Calculated properties

Within DFT (PBEsol), B2 CoGa in Pm-3m, cubic is found to have a crystallographic density Dx of 9.328 g cm⁻³, an average nearest-neighbor distance of 2.459 Å, a cell parameter a of 2.840 Å and a ⟨d⟩ from the Ga site to its 8 NNs of 2.459 Å. When it is measured, a = 2.86 Å (B2).
Within DFT (PBEsol), K3NaCl4 in Pm-3m is found to have a crystallographic density Dx of 2.057 g cm⁻³, an average nearest-neighbor distance of 3.054 Å, a cell parameter a of 6.107 Å, a mean Na–neighbor distance (6 nearest neighbors) of 3.054 Å and a mean K–neighbor distance (6 nearest neighbors) of 3.054 Å.
Within DFT (PBEsol), K1 Se2 Y1 in R-3m, rhombohedral is found to have a crystallographic density Dx of 4.217 g cm⁻³, an average nearest-neighbor distance of 2.960 Å, a cell parameter a of 4.147 Å, a unit-cell parameter c of 22.68 Å and a ⟨d⟩ from the Se site to its 3 NNs of 2.859 Å.
Au1 Ca1 P1 in F-43m, cubic was studied in DFT (PBEsol), where its crystallographic density Dx equals 6.920 g cm⁻³, its average nearest-neighbor distance equals 2.754 Å, its cell parameter a equals 6.360 Å and its ⟨d⟩ from the P site to its 4 NNs equals 2.754 Å.
Within DFT (PBEsol), C1 N2 Ti2 V1 in I4mm, tetragonal is found to have a crystallographic density Dx of 5.628 g cm⁻³, an average nearest-neighbor distance of 2.060 Å, a cell parameter a of 2.958 Å, a unit-cell parameter c of 12.59 Å and a ⟨d⟩ from the V site to its 6 NNs of 2.087 Å.
Within DFT (PBEsol), CsCl-type RuAl (-0.8% uniaxial strain along [110]) is found to have a crystallographic density Dx of 8.098 g cm⁻³, an average nearest-neighbor distance of 2.566 Å, a shortest center-to-vertex distance in the Al coordination polyhedron of 2.566 Å, a largest Al–ligand distance in the first coordination shell of 2.582 Å and an average transverse strain of 0.216 %. Experimentally, unstrained RuAl (CsCl type (B2), Pm-3m) has a density of 7.87 g/cm³ (theoretical density).
C1 Si1 Ta2 in Pmm2, orthorhombic was studied in r2SCAN meta-GGA, where its crystallographic density Dx equals 11.56 g cm⁻³, its average nearest-neighbor distance equals 2.357 Å, its cell parameter a equals 2.894 Å, its length of lattice vector b equals 3.085 Å, its unit-cell parameter c equals 6.464 Å and its mean radius of the first coordination shell around the tantalum site equals 2.239 Å.
rock-salt BaSe in Fm-3m, cubic (+0.75% biaxial strain in the (001) plane) was studied in DFT (PBEsol), where its crystallographic density Dx equals 5.030 g cm⁻³, its average nearest-neighbor distance equals 3.272 Å, its shortest center-to-vertex distance in the Se coordination polyhedron equals 3.272 Å, its largest Se–ligand distance in the first coordination shell equals 3.303 Å and its lattice strain perpendicular to the (001) planes equals -0.209 %. In experiments on unstrained BaSe (cubic, Fm-3m), the density is 5.02 g/cm³ (298 K).
Within DFT (PBEsol), In3 N1 P2 in Imm2, orthorhombic is found to have a crystallographic density Dx of 5.382 g cm⁻³, an average nearest-neighbor distance of 2.298 Å, a cell parameter a of 3.936 Å, a length of lattice vector b of 11.91 Å, a unit-cell parameter c of 5.536 Å and a mean radius of the first coordination shell around the indium site of 2.321 Å.
Within DFT (PBEsol), Ca1 F2 in Fm-3m, cubic (+1% uniaxial strain along [001]) is found to have a crystallographic density Dx of 3.227 g cm⁻³, an average nearest-neighbor distance of 2.354 Å, a shortest center-to-vertex distance in the Ca coordination polyhedron of 2.354 Å, a largest Ca–ligand distance in the first coordination shell of 2.354 Å and an average transverse strain of -0.222 %. In experiments on unstrained Ca1 F2 (cubic, Fm-3m), the density is 3.18 g/cm³ (293 K).
Pb2Si in Fm-3m was studied in DFT (PBEsol), where its crystallographic density Dx equals 8.604 g cm⁻³, its average nearest-neighbor distance equals 3.027 Å, its cell parameter a equals 6.990 Å and its ⟨d⟩ from the Pb site to its 4 NNs equals 3.027 Å.
F6 K2 Ni1 in Fm-3m, cubic was studied in DFT (PBEsol), where its crystallographic density Dx equals 3.175 g cm⁻³, its average nearest-neighbor distance equals 2.025 Å, its cell parameter a equals 8.066 Å and its ⟨d⟩ from the K site to its 12 NNs equals 2.861 Å. Measurements on it find a = 8.124 Å (K2PtCl6 type).
Within DFT (PBEsol), α-Ta (-0.5% biaxial strain in the (001) plane) is found to have a crystallographic density Dx of 17.11 g cm⁻³, an average nearest-neighbor distance of 2.836 Å, a shortest center-to-vertex distance in the Ta coordination polyhedron of 2.836 Å, a largest Ta–ligand distance in the first coordination shell of 2.836 Å and a lattice strain perpendicular to the (001) planes of 0.553 %. In the lab, unstrained Ta (cubic, Im-3m) shows a density of 16.6 g/cm³.
KLiS in P4/nmm was studied in DFT (PBEsol), where its crystallographic density Dx equals 2.057 g cm⁻³, its average nearest-neighbor distance equals 2.727 Å, its cell parameter a equals 4.272 Å, its unit-cell parameter c equals 6.911 Å and its ⟨d⟩ from the S site to its 4 NNs equals 2.502 Å. Experimentally, KLiS (P4/nmm) has a = 4.318, c = 6.962 Å (X-ray diffraction).
ordered Ta0.5Nb0.5C in P4/mmm, tetragonal was studied in DFT (PBEsol), where its crystallographic density Dx equals 11.26 g cm⁻³, its average nearest-neighbor distance equals 2.223 Å, its mean Ta–neighbor distance (6 nearest neighbors) equals 2.223 Å and its mean Nb–neighbor distance (6 nearest neighbors) equals 2.223 Å.
Within r2SCAN meta-GGA, Au2 Bi1 Sn1 in P-6m2, hexagonal is found to have a crystallographic density Dx of 12.21 g cm⁻³, an average nearest-neighbor distance of 2.851 Å, a cell parameter a of 4.487 Å, a unit-cell parameter c of 5.629 Å and a ⟨d⟩ from the Bi site to its 6 NNs of 2.963 Å.